DFT results

compound	space group	system	functional	remark	result	experiment
H at the Σ7 (0001) twist grain boundary in hcp Ru	-	one solute atom per 1.33 nm²	r2SCAN	not checked against measurements	solute energy at the most stable free-surface site on either side of the fracture, relative to interstitial solution in bulk Ru (negative = segregates) -0.96 eV	-
one Na atom on free-standing monolayer h-BN with a 21.8° tilt boundary of pentagons and heptagons, with N-N bonds	-	-	HSE06+rVV10 on r2SCAN+rVV10 geometries	the same calculation in r2SCAN+rVV10 missed its lab check	−ΔE_ads at the most stable site, relative to the free atom 0.16 eV; saddle-point energy for permeation relative to the free atom 5.58 eV; most favorable site energy, adatom on the perfect sheet as reference -0.03 eV; ΔETS for passing through the sheet (ref. adatom on pristine sheet) 5.71 eV	-
beta-Si3N4	No. 176	tantalum interstitial defect, charge +3, spin 1, about S6 symmetry, nucleus: Si with 4 N at 1.71 to 1.80 Å, 3.48 Å from the atom with the most spin, mean of 6 alike	HSE06	-	atomic spin population (Voronoi partitioning) 0.005 electrons; PAW-sphere s spin population of the atom 0.002 electrons; atomic p spin population ρp (PAW sphere) 0.002 electrons	-
amorphous InGaZnO4	-	In atom (bonded to 6 O; 3.42 Å from the defect) at an O vacancy holding two H (charge 0; as two H on metals; the missing O was bonded to 2 In and 1 Zn; nearest metals In at 2.0 Å, In at 2.4 Å, Zn at 3.2 Å, Ga at 3.3 Å and Ga at 3.6 Å)	LAK on r2SCAN geometries	such values missed their lab check, which had only other elements; a learned potential made the glass; the sign means little, as η is near 1	C_Q (e²qQ/h) of ¹¹⁵In -249 MHz	-
substitutional F_O defect at the (010) 180° domain wall of Pca2_1 HfO2	-	Pbca-like boundary, tetragonal distortion in antiphase, polar layers in registry, net defect charge +1 e, at reduced coordinates (0.25, 0.75, 0.25) of the nonpolar parent phase, 3-fold O site, one defect every 53 Å² of boundary	HSE06 on r2SCAN+rVV10 geometries	not checked against measurements; uncorrected for its images' field, which can attract the wall	defect–wall interaction energy, with attraction counted as positive 0.001 eV; absolute energy difference between the two domains 0.000 eV	-
wurtzite GaN	-	chlorine substitutional on nitrogen, charge +2, atom: N with 4 Ga at 1.89 to 1.97 Å, 3.3 Å from the defect	HSE06 ΔSCF on r2SCAN geometries	such values missed their lab check	N 1s core-level binding energy shift from the defect-free crystal 0.95 eV	-
silicon dangling bond with two Si neighbors and one O neighbor, near the interface between Si(001) and SiO2	-	at a depth of 1.3 Å in the Si from interface 1	HSE06	one site in one model	net spin moment, q = 0 1 μ_B; minimum bond length at the Si atom (Si–O bond), charge state 0 1.639 Å; q_IAO(Si), charge state 0 0.54 e; largest atomic Hirshfeld spin population, on Si, charge state 0 0.58 μ_B	-
adsorbate-free Rh(111)	-	C atom (bonded to H and 2 C, and to Rh of the surface; one of 4 alike) of intact adsorbed benzotriazole, at a coverage of 1.01/nm²	PBEsol ΔSCF on r2SCAN+rVV10 geometries	its lab check passed, but had no case like this	C 1s core-level binding energy relative to EF (calibrated against one experimental peak) 284.47 eV	-
a shorted capacitor of polar (Pca21) Hf0.5Zr0.5O2 (001) between W(110) electrodes	-	8 cation planes thick, ordered alloy, bcc W strained to fit the film, abrupt single-domain model, polarization counted from cubic fluorite, with 1/2 N added for each outermost cation at its top interface, polarized away from the top interface	TASK on r2SCAN+rVV10 geometries	not checked against measurements	normal component of the electric field within the film (negative if directed against the polarisation) 0.6 MV/cm	-
the reaction N2H4* + F* → NH2NH* + HF* on N-terminated ε-TaN(10-11)	-	-	r2SCAN+rVV10//rev-vdW-DF2	the same calculation in rev-vdW-DF2 missed its lab check; a reactant or product has no intact minimum	activation energy Ea (reference: reactants adsorbed separately) 1.96 eV	-
argon–krypton neutral-atom pair in isolation	-	lowest electronic state found, head-on collision, vs. center-of-mass energy	scalar-relativistic Hartree-Fock	the same calculation in r2SCAN missed its lab check on noble gases' repulsion below 80 eV	classical turning point at 1000 eV 0.538 Å; classical turning point at 3000 eV 0.3626 Å	-
ZrCo3B2	P6/mmm	-	RPBE	the lattice has imaginary phonons at 295 K in one or more functionals	unit-cell parameter a 4.8914 Å; length of lattice vector c 3.0538 Å	a = 4.863, c = 3.043 Å (diffraction)